Simulation summary

tetragonal yttrium dicarbide by N12 → volume 13 Å³ per atom [experimental value: volume 13.95 Å³/atom (diffraction)]
aluminum antimonide by DFT-LDA → volume 28 Å³ per atom [experimental value: volume 28.86 Å³/atom (diffraction)]
La2Y2PSbBi2 (space group P2/m) by DFT-LDA → volume 29 Å³ per atom
Fe3Ni3Ga2 (space group Fmmm) by r²SCAN → volume 12 Å³ per atom
YCu2Zn3 (space group P6/mmm) by r2SCAN+rVV10 → volume 15 Å³ per atom
WMoSi2C4 (space group P3m1), ε_[0001] = -1%, uniaxial by HSE → volume 11 Å³ per atom
BaRhCoSb2 (space group I-4m2) by HSE → volume 24 Å³ per atom
ordered PbGe0.5Si3.5 (space group R3m) by GGA-PBEsol → volume 24 Å³ per atom
Ni2CuAl (space group I4/mmm), biaxial ε∥ = -1%, (001) plane by mBEEF → volume 11 Å³ per atom
Cd4HgSeTe4 (space group I-4), ε_[110] = -2.4%, uniaxial by HSE → volume 34 Å³ per atom
LuMn2Si2 (space group I4/mmm) by r²SCAN (remark: doubtful) → volume 15 Å³ per atom
Zn2AsI (space group I-42d) by SevenNet-0 (machine-learned potential) → volume 29 Å³ per atom
Bi2Te2O7 (space group C2/m), ε_[100] = +2%, uniaxial by optB86b-vdW → volume 16 Å³ per atom
InGa4As4Sb (space group Cm) by GGA-PBEsol → volume 25 Å³ per atom
Cs2PbCl4Br2 (space group I4/mmm) by MS-PBEl → volume 40 Å³ per atom
BaCuSn (space group P6_3/mmc) by HSE → volume 31 Å³ per atom
beta-Ga2O3 (space group C2/m), +2% biaxial strain in the (001) plane by r²SCAN → volume 11 Å³ per atom [experimental value: unstrained Ga2O3 (C2/m): volume 10.44 Å³/atom (273 K, diffraction)]
LuNa2GaS4 (space group I-4) by GGA-PBEsol → volume 25 Å³ per atom
InGa3AsSb3 (space group Cm) by MACE-MPA-0 (machine-learned potential) → volume 24 Å³ per atom
BaLuO6Br (space group P312) by r2SCAN+D4 → volume 16 Å³ per atom
Rb4MgP2 (space group R-3m) by r2SCAN-L → volume 40 Å³ per atom
Pt9Al2Ga (space group P-3m1) by HISS → volume 15 Å³ per atom
Tl4As3Bi (space group P-43m) by LAK → volume 36 Å³ per atom
Ti3As4 (space group Pnma) by PET-OMat-S (machine-learned potential) → volume 19 Å³ per atom